{"formula": "CaPdTl", "sg": "P-62m", "xc": "PBEsol, at 300 K with vibrations", "finite-temperature volume V at 300 K (DFT-PBEsol, vibrations included) [A^3/atom]": 22.83}
{"formula": "AlHoLiPr", "sg": "F-43m, cubic", "xc": "PBEsol, at 300 K with vibrations", "finite-temperature volume V at 300 K (DFT-PBEsol, vibrations included) [A^3/atom]": 24.75}
{"formula": "Ga12Lu4Ni", "sg": "Im-3m, cubic", "xc": "PBEsol, at 300 K with vibrations", "finite-temperature volume V at 300 K (DFT-PBEsol, vibrations included) [A^3/atom]": 17.34}
{"formula": "AlMoSi", "sg": "Fdd2, orthorhombic", "xc": "PBEsol, at 300 K with vibrations", "finite-temperature volume V at 300 K (DFT-PBEsol, vibrations included) [A^3/atom]": 14.20}
{"formula": "NbFeSb", "sg": "F-43m", "xc": "PBEsol, at 300 K with vibrations", "finite-temperature volume V at 300 K (DFT-PBEsol, vibrations included) [A^3/atom]": 17.14}
{"formula": "As7Re3", "sg": "Im-3m, cubic", "measured": "volume = 16.54 Å³/atom (diffraction)", "xc": "PBEsol, at 300 K with vibrations", "finite-temperature volume V at 300 K (DFT-PBEsol, vibrations included) [A^3/atom]": 16.85}
{"formula": "Ag5Yb", "sg": "F-43m, cubic", "xc": "PBEsol, at 300 K with vibrations", "finite-temperature volume V at 300 K (DFT-PBEsol, vibrations included) [A^3/atom]": 19.33}
{"formula": "HfTi2N", "sg": "Cmmm", "xc": "PBEsol, at 300 K with vibrations", "finite-temperature volume V at 300 K (DFT-PBEsol, vibrations included) [A^3/atom]": 14.58}
{"formula": "DyCu2In", "sg": "Fm-3m", "measured": "volume = 17.91 Å³/atom (diffraction)", "xc": "PBEsol, at 300 K with vibrations", "finite-temperature volume V at 300 K (DFT-PBEsol, vibrations included) [A^3/atom]": 17.59}
{"formula": "PrInSn2", "sg": "P4/mmm", "xc": "PBEsol, at 300 K with vibrations", "finite-temperature volume V at 300 K (DFT-PBEsol, vibrations included) [A^3/atom]": 26.32}
{"formula": "rock-salt LaTe", "sg": "Fm-3m", "measured": "volume = 32.91 Å³/atom (diffraction)", "xc": "PBEsol, at 300 K with vibrations", "finite-temperature volume V at 300 K (DFT-PBEsol, vibrations included) [A^3/atom]": 32.94}
{"formula": "Ta2MoB2", "sg": "P4/mbm", "xc": "PBEsol, at 300 K with vibrations", "finite-temperature volume V at 300 K (DFT-PBEsol, vibrations included) [A^3/atom]": 12.03}
{"formula": "HgTl3Bi", "sg": "I4mm", "xc": "PBEsol, at 300 K with vibrations", "finite-temperature volume V at 300 K (DFT-PBEsol, vibrations included) [A^3/atom]": 29.25}
{"formula": "C2CoLu", "sg": "Amm2, orthorhombic", "xc": "PBEsol, at 300 K with vibrations", "finite-temperature volume V at 300 K (DFT-PBEsol, vibrations included) [A^3/atom]": 11.16}